Crystal & Space group & Case & Method & Result & experiment \\
\hline
ZnCd5Te6 & P31m, trigonal & - & HSE & lattice constant a 7.941 angstrom; c 7.520 angstrom; crystallographic density D_x 5.633 g/cm3; average nearest-neighbor distance ⟨d_NN⟩ 2.768 angstrom; min. internuclear distance 2.679 angstrom & - \\
AgMg2GeTe4 & I-42m, tetragonal & - & r²SCAN & lattice constant a 6.516 angstrom; c 12.56 angstrom & - \\
AlGa2As3 & P3m1, trigonal & - & r²SCAN & lattice constant a 4.011 angstrom; c 19.63 angstrom & - \\
BaPdZn2 & R3m & Ga substituting for Zn (site 2 of 2), 1 in 16 & r²SCAN & lattice constant a 4.455 angstrom; c 17.00 angstrom; mean distance between the dopant and its 6 nearest neighbours 2.673 angstrom; per-atom volume change ΔV/V_0 0.220 % & - \\
Ni2ZnSe4 & I4_1/amd, tetragonal & - & r²SCAN & lattice constant a 7.219 angstrom; c 10.21 angstrom & - \\
HfBe2 & P6/mmm, hexagonal & - & r²SCAN & lattice constant a 3.780 angstrom; c 3.163 angstrom & a = 3.787, c = 3.159 Å (AlB2 type) \\
V9W & P21/m & - & r²SCAN & lattice constant a 7.351 angstrom; unit-cell edge length b 4.237 angstrom; c 9.022 angstrom; crystallographic density D_x 7.896 g/cm3; average nearest-neighbor distance ⟨d_NN⟩ 2.555 angstrom; β (conventional cell) 106.0 degrees & - \\
HfTeH2 & R3m, rhombohedral & antimony-on-tellurium substitution (SbTe), 1/16 substitution & r²SCAN & lattice constant a 3.574 angstrom; c 14.97 angstrom; mean distance between the dopant and its 11 nearest neighbours 2.987 angstrom; per-atom volume change ΔV/V_0 -0.191 % & - \\
layered lithium niobite & - & - & r²SCAN & lattice constant a 2.903 angstrom; c 10.41 angstrom & a = 2.9, c = 10.46 Å (experimental value quoted from earlier work) \\
ScZrRuIn & P4mm & Ti substituting for Sc, 1 in 8 & r²SCAN & lattice constant a 3.231 angstrom; c 7.410 angstrom; mean distance between the dopant and its 13 nearest neighbours 3.001 angstrom; per-atom volume change ΔV/V_0 -0.753 % & - \\
WScMg2O6 & R3, rhombohedral & calcium-on-magnesium substitution (CaMg) (site 2 of 2), 1/8 substitution & r²SCAN & lattice constant a 5.239 angstrom; c 14.02 angstrom; mean distance between the dopant and its 6 nearest neighbours 2.302 angstrom; per-atom volume change ΔV/V_0 2.114 % & - \\
Sc6P2As3Sb & P-1, triclinic & tellurium-on-arsenic substitution (TeAs) (site 1 of 2), 1/9 substitution & r²SCAN & lattice constant a 3.903 angstrom; unit-cell edge length b 7.824 angstrom; c 8.708 angstrom; mean distance between the dopant and its 6 nearest neighbours 2.854 angstrom; per-atom volume change ΔV/V_0 1.393 % & - \\
GaPt9V2 & P4/mmm, tetragonal & - & GGA-PBEsol & lattice constant a 3.869 angstrom; c 11.66 angstrom & - \\
wurtzite BeO & P63mc & Ru substituting for Be, 25% Ru & r²SCAN & lattice constant a 2.731 angstrom; c 4.933 angstrom; mean distance between the dopant and its 4 nearest neighbours 2.051 angstrom; per-atom volume change ΔV/V_0 15.84 % & - \\
CoIr & Pnma, orthorhombic & - & r²SCAN & lattice constant a 4.555 angstrom; unit-cell edge length b 4.220 angstrom; c 5.256 angstrom; crystallographic density D_x 16.51 g/cm3; average nearest-neighbor distance ⟨d_NN⟩ 2.591 angstrom; min. internuclear distance 2.588 angstrom & - \\
LiCa2NTe & P4/mmm & - & r²SCAN & lattice constant a 4.888 angstrom; c 4.269 angstrom & - \\